Calculated properties

compound & space group & theory & average volume per atom [A^3/atom] & measured \\
\hline
IrO2F2 & P21/c & r2SCAN meta-GGA & 12.1 & - \\
ReN2Cl4 & I4/m & r2SCAN+rVV10 & 21.1 & - \\
Fe$_{2}$Ge & Pbcm & r2SCAN meta-GGA & 12.1 & - \\
RbAuCl$_{3}$ & P2$_{1}$/c & r2SCAN+rVV10 & 28.5 & - \\
samarium metaborate & #15 & PBE0 & 9.9 & volume = 10.00 Å³/atom (diffraction) \\
MnHfTaO$_{6}$ & P4$_{2}$nm & DFT (PBE) & 11.9 & - \\
MnNbI6 & C2 & r2SCAN+U+rVV10 & 36.9 & - \\
GdPtCu$_{4}$ & F-43m & r2SCAN+rVV10 & 14.2 & - \\
CsLi5S3 & P4/mmm & r2SCAN meta-GGA & 19.3 & - \\
Sr$_{3}$Fe$_{2}$O$_{5}$(OH)$_{2}$·2H$_{2}$O & C2 & r2SCAN+rVV10 & 10.8 & - \\
Ti3B2 & P4/mbm & r2SCAN meta-GGA & 11.8 & - \\
CsAuF2 & I4/mcm & r2SCAN meta-GGA & 23.2 & - \\
HgSO$_{4}$ & C2 & r2SCANh & 15.5 & HgSO4 (Pmn21): volume = 12.65 Å³/atom (diffraction) \\
M'-type EuTaO4 & - & r2SCAN meta-GGA & 12.7 & - \\
Tl2CuNiF6 & P4/mmm & r2SCAN meta-GGA & 13.8 & - \\
BeF$_{2}$ & I-43m & r2SCAN meta-GGA & 16.0 & volume = 17.24 Å³/atom (diffraction) \\
GeH$_{2}$Cl$_{2}$ & Cmc2$_{1}$ & r2SCAN+D4 & 22.1 & - \\
Mn3Si2O5(OH)4 & P31m & DFT (PBE) & 10.9 & - \\
B$_{2}$O$_{2}$S & R3 & DFT (PBE) & 20.1 & - \\
ThFeNi4 & Cmmm & r2SCAN meta-GGA & 14.2 & - \\
Ra$_{2}$LaBiO$_{6}$ & C2/m & HSE06 hybrid DFT & 17.4 & - \\
Ti$_{2}$RuIr$_{2}$Sn$_{2}$ & R3m & DFT (PBE) & 17.5 & - \\
Na3FeF6 & P21/c & r2SCAN+U & 12.3 & Na3FeF6 (P21): volume = 12.60 Å³/atom (diffraction) \\
Li3Mn5N4 & Cm & r2SCAN meta-GGA & 11.3 & - \\